DFT results

r2SCANh predicts that triiron phosphide (Fe3P) [I-4, tetragonal] has a Fe spin moment of 2.96 μB. In experiments on it, the ordered moment is 1.25 μB (for Fe, neutron diffraction).
r2SCAN0 predicts that Th3P4-type trihafnium tetranitride has an atomic volume of 10.7 Å³ per atom. Experimentally, it has a volume of 10.75 Å³/atom (diffraction).
r2SCAN meta-GGA gives C15 LaPt2 [Fd-3m] an atomic volume of 19.9 Å³ per atom. When it is measured, the volume is 19.58 Å³/atom (diffraction).
DFT-LDA gives gurimite (barium orthovanadate) (remark: the highest polar mode's) a zone-centre transverse optical phonon frequency of 877 cm^-1.